{"formula": "monoclinic InN5Sc3Y", "sg": "Cm, No. 8", "case": "under biaxial strain of +1% in the (010) plane", "xc": "PET-OMAD-S+D3(BJ) (machine-learned potential)", "average volume per atom [Å^3/atom]": 11.9}
{"formula": "hexagonal LaY", "sg": "P-6m2, No. 187", "case": "under biaxial strain of +3.6% in the (0001) plane", "xc": "LDA", "average volume per atom [Å^3/atom]": 32.9}
{"formula": "Pb2SeTe", "sg": "R-3m", "xc": "PBEsol", "average volume per atom [Å^3/atom]": 30.8}
{"formula": "orthorhombic ordered Ge0.75Si0.25O2", "sg": "Cmmm, No. 65", "case": "under biaxial strain of +1% in the (001) plane", "xc": "rigid-ion Morse (force field)", "average volume per atom [Å^3/atom]": 9.3}
{"formula": "beta-quartz GeO2", "sg": "P6222", "xc": "PBEsol", "average volume per atom [Å^3/atom]": 16.4, "measured": "GeO2 (P42/mnm): volume 9.26 Å³/atom (diffraction)"}
{"formula": "cubic ZnTe (zinc telluride)", "sg": "F-43m, No. 216", "xc": "PBE", "average volume per atom [Å^3/atom]": 29.5, "measured": "volume 28.08 Å³/atom (diffraction)"}
{"formula": "orthorhombic ordered PtGe0.5Si0.5", "sg": "Pmma, No. 51", "xc": "r²SCAN", "average volume per atom [Å^3/atom]": 15.3}
{"formula": "La2Ti3AuSi4", "sg": "P-4m2", "xc": "r²SCAN", "average volume per atom [Å^3/atom]": 19.7}
{"formula": "trigonal AlGaInP3", "sg": "P3m1, No. 156", "case": "under biaxial strain of +1.5% in the (11-20) plane", "xc": "GFN1-xTB (tight binding)", "average volume per atom [Å^3/atom]": 23.5}
{"formula": "Cd2ZnS3", "sg": "I-4m2", "case": "-3% biaxial strain in the (001) plane", "xc": "AM05", "average volume per atom [Å^3/atom]": 22.8}
{"formula": "Mg2TiSiO6", "sg": "R3", "xc": "RPBE", "average volume per atom [Å^3/atom]": 10.0}
{"formula": "trigonal ordered In0.5Al0.5N", "sg": "P3m1, No. 156", "xc": "PBE", "average volume per atom [Å^3/atom]": 13.2}
{"formula": "orthorhombic La3Sn4", "sg": "Cmcm, No. 63", "xc": "PBE", "average volume per atom [Å^3/atom]": 31.4}
{"formula": "1T-stannic sulfide", "case": "under biaxial strain of +1.2% in the (0001) plane", "xc": "SevenNet-0+D3(BJ) (machine-learned potential)", "average volume per atom [Å^3/atom]": 23.0}
{"formula": "Ti4Ru5Ni", "sg": "P4/mmm", "case": "-1.5% biaxial strain in the (110) plane", "xc": "PBEsol", "average volume per atom [Å^3/atom]": 13.5}
{"formula": "ScTaN2", "sg": "P63/mmc", "xc": "PET-MAD-S 1.6 (machine-learned potential)", "average volume per atom [Å^3/atom]": 10.7}
{"formula": "orthorhombic Ti3W4", "sg": "Fmmm, No. 69", "case": "-0.8% uniaxial strain parallel to [001]", "xc": "EAM (force field)", "average volume per atom [Å^3/atom]": 16.5}
{"formula": "SnO2", "sg": "P42/nmc", "xc": "MACE-MPA-0+D3(BJ) (machine-learned potential)", "average volume per atom [Å^3/atom]": 11.5, "measured": "SnO2 (P42/mnm): volume 11.91 Å³/atom (diffraction)"}
{"formula": "2H-copper(I) gallium oxide", "sg": "P63/mmc, No. 194", "case": "under biaxial strain of +0.8% in the (0001) plane", "xc": "AM05", "average volume per atom [Å^3/atom]": 11.2, "measured": "unstrained CuGaO2 (R-3m): volume 11.32 Å³/atom (diffraction)"}
{"formula": "hexagonal ordered In0.25Al0.75", "sg": "P63/mmc, No. 194", "xc": "PET-OMAD-S (machine-learned potential)", "average volume per atom [Å^3/atom]": 18.7}
{"formula": "cubic Cd2Nd5Ni2Pr3", "sg": "F-43m, No. 216", "xc": "PBE", "average volume per atom [Å^3/atom]": 28.4}
{"formula": "rock-salt ScN", "sg": "Fm-3m", "case": "-2.4% uniaxial strain along [110]", "xc": "SevenNet-l3i5 (machine-learned potential)", "average volume per atom [Å^3/atom]": 11.3, "measured": "unstrained ScN (Fm-3m): volume 10.94 Å³/atom (diffraction)"}
{"formula": "Lu2O7Zr2 pyrochlore", "xc": "PBEsol", "average volume per atom [Å^3/atom]": 12.6}
{"formula": "trigonal ZnSnN2 (zinc tin nitride)", "sg": "P3m1, No. 156", "xc": "PET-MAD-S 1.6+D3(BJ) (machine-learned potential)", "average volume per atom [Å^3/atom]": 13.4}